Simulation summary

With PET-OMAD-S (machine-learned potential), we obtain for SrTaNO2 (I4cm, #108) an elastic constant C44 of 106.1 GPa, a highest zone-centre vibration of the computed cell of 910.1 cm⁻¹, a Poisson's ratio (Hill average) of 0.219, a longitudinal speed of sound in a polycrystal of 5.926 km/s, a transverse speed of sound in a polycrystal of 3.556 km/s and an elastic Debye temperature of 498.6 K. Calculations on ordered Sc0.5In0.25Al0.25N (R3m, #160) with r2SCAN0 yield a computed band gap of 3.05 eV. When unstrained MoS2 (P63/mmc) is measured, the highest zone-centre phonon is 470 cm⁻¹ (300 K, infrared reflectivity). With rev-vdW-DF2, we obtain for 3R-MoS2 (R3m) (+3% uniaxial strain along [11-20]) (remark: without LO-TO splitting) a top optical phonon of 451 cm-1. With DFT-HSE06, we obtain for BaPdBi2 (Cmcm) (remark: without LO-TO splitting) a top optical phonon of 142 cm-1. Calculations on ordered Ti0.25Zr0.75 (Pm-3m, #221) with DFT-PBEsol yield a density of states within about 0.2 eV of the Fermi level of 1.533 states/eV per atom, a mean Fermi velocity of 4.009 10⁵ m/s, a Drude plasma energy (mean over directions) of 6.105 eV, a resistivity times mean free path, ρλ (mean over directions) of 5.966 10⁻¹⁶ Ω m², a Drude plasma energy (in the basal plane) of 6.136 eV and a Drude plasma energy (along c) of 6.118 eV. With DFT-HSE06, we obtain for CaLa2Te3 (P-3m1, #164) an energy of formation of -1.81 eV/atom. With DFT-HSE06, we obtain for RaAuSF (P4/nmm, #129) a computed band gap of 1.26 eV. Experimentally, unstrained GaAs0.2Sb0.8 (alloy, F-43m) has a band gap of 0.68 eV (polycrystal, 300 K, optical). With SOGGA, we obtain for Ga5AsSb4 (Cm) (on the lattice of In5AsSb4) a computed band gap of 0.00 eV. Calculations on MgCdHg4Te6 (P3m1, #156) with GAM yield a lowest optical phonon at the zone centre (negative if imaginary) of 15.07 cm⁻¹. Calculations on AgCu2SbTe4 (I-42m, #121) (at 6 GPa) with DFT-PBEsol (remark: without LO-TO splitting) yield a top optical phonon of 227 cm-1. Calculations on NbRuPdCu (Pmmm, #47) with HSEsol yield a lowest optical phonon at the zone centre (negative if imaginary) of 102.6 cm⁻¹. With DFT-HSE06, we obtain for MoNb2Al9 (Fmmm) a computed band gap of 0.00 eV.